Calculated properties

Task: estimate the HSE06@PBE result for Cs2LiBi (space group Cmcm).
Answer: computed energy gap 1.04 eV

Task: estimate the PBE+rVV10L result for a 2D sheet of Bi2Se2Te (two layers, parallel, Se over Se).
Answer: computed energy gap 0.88 eV

Task: estimate the PBE+D3 result for a 2D sheet of InSe (two layers, parallel, Se over a hollow).
Answer: computed energy gap 1.01 eV

Q: What does PBE0@PBE give for tetragonal Mg2SSe (space group No. 129) (2 + 2 superlattice)?
A: The computed energy gap is 3.85 eV.

Task: estimate the HSE06@PBE result for monoclinic SSe3Sn4 (space group No. 6).
Answer: computed energy gap 1.05 eV
In experiments on SSe3Sn4 (alloy, Pnma), the band gap is 0.99 eV (77 K).

Q: What does r2SCAN give for monoclinic S2Se2SnTa (space group No. 6) (1 + 1 superlattice)?
A: The computed energy gap is 0.00 eV.

Q: What does HSE06 give for hexagonal S2W (space group No. 194)?
A: The computed energy gap is 1.41 eV.
When it is measured, the band gap is 1.35 eV (2H, bulk).

Task: estimate the HSE06 result for trigonal Al2LiNaS4 (space group No. 156) (1 + 1 superlattice).
Answer: computed energy gap 1.28 eV

Task: estimate the revTPSS result for monoclinic AlBrInP (space group No. 6) (2 + 2 superlattice).
Answer: computed energy gap 0.91 eV

Task: estimate the HSE06@PBE result for a 2D sheet of Sb2SeTe2 (two layers, turned 180°, Se over a deeper Te).
Answer: computed energy gap 0.63 eV

Task: estimate the HSEsol result for a 2D sheet of Br2Cd (two layers, turned 180°, Br over Br).
Answer: computed energy gap 4.28 eV

Task: estimate the HSEsol result for a 2D sheet of GaInSe2 (two layers, turned 180°, Se over a hollow).
Answer: computed energy gap 1.69 eV

Q: What does LDA give for AsGa?
A: The computed energy gap is 0.45 eV.
Measurements on AsGa (F-43m) find a band gap of 1.35 eV (ZnS type, 298 K).

Q: What does r²SCAN+D3(BJ) give for trigonal NbS2TaTe2 (space group No. 156)?
A: The computed energy gap is 0.00 eV.

Task: estimate the HSE06@PBE result for SiSe2 (space group Ibam).
Answer: computed energy gap 2.37 eV
Measurements on SiSe2 (phase not stated) find a band gap of 2.4 eV.

Q: What does PBEsol give for tetragonal CdCuInMn (space group No. 99)?
A: The computed energy gap is 0.00 eV.